Computed values

formula & symmetry & system & experiment & theory & remark & result \\
\hline
Li$_5$SiSb$_4$(001) slab & No. 12 & - & - & r2SCAN meta-GGA & - & surface formation energy 0.32 J/m2 \\
LiPdH & P4/mmm & - & - & r2SCAN meta-GGA & - & theoretical E$_{gap}$ 0.00 eV \\
In$_2$RhTa$_3$O$_6$F$_{12}$ & No. 147 & - & - & r²SCAN+rVV10 & - & average volume per atom 13.5 Å³/atom \\
C16 Zr$_2$Fe & - & - & - & r2SCAN meta-GGA & - & maximum local magnetic moment 2.26 μB; net magnetization 0.32 T; modulus of the electron spin polarization P(E$_F$) 29 % \\
CsCu$_2$Se$_2$ & No. 139 & - & - & r²SCAN, from the optical spectrum & - & Drude plasma frequency 2.48 eV \\
CaMn$_4$O$_5$ & No. 87 & - & - & r²SCAN+U & - & average linear thermal expansion coefficient at 300 K from r2SCAN+U in the full quasi-harmonic approximation 14.7 ppm/K; absolute ratio of negative- to positive-Grüneisen mode contributions to thermal expansion at 300 K, calculated with r²SCAN+U 0.00 % \\
LiInSe$_2$ & No. 227 & - & LiInSe2 (Pna21): band gap = 2.83 eV (300 K, UV-vis-NIR transmission) & r²SCAN+rVV10 & - & theoretical E$_{gap}$ 1.27 eV \\
KI & No. 194 & - & KI (rocksalt, Fm-3m): band gap = 6.0 eV & HSE06 hybrid DFT & - & theoretical E$_{gap}$ 4.85 eV \\
LiTi$_4$C$_3$ON & No. 160 & - & - & r2SCAN meta-GGA & - & shear modulus G 102 GPa; Young's modulus E 258 GPa \\
Ba4As2Se & I-42d & - & - & r²SCAN+rVV10 & - & shear modulus G 21 GPa; Young's modulus E 53 GPa \\
ScTi$_2$B$_2$N$_2$ & No. 164 & - & - & r2SCAN meta-GGA & - & B$_0$ 256 GPa \\
ZnBe$_3$Te$_4$ & No. 31 & - & - & r2SCAN meta-GGA & - & B$_0$ 56 GPa \\
ordered AlSb$_{0.5}$As$_{0.5}$ & No. 115 & - & - & r²SCAN+rVV10 & - & average volume per atom 25.8 Å³/atom \\
Ta$_2$O$_3$Cl$_3$ & No. 38 & gap: G0W0, wavelength: 419, thickness: 500 & - & r²SCAN with independent particles and G0W0's gap, where absorption reaches 1 per μm & by direct transitions alone, 0.69 eV above the indirect gap & photon energy at which the absorption coefficient reaches 1 μm⁻¹ 2.94 eV \\
NaAl$_4$W$_3$Re$_4$O$_{27}$(110) slab & No. 7 & - & - & r2SCAN meta-GGA & - & surface formation energy 1.16 J/m2 \\
CaFe3Ti4O12 & R3 & - & - & r²SCAN+U & - & lowest optical phonon frequency at Γ 56 cm-1 \\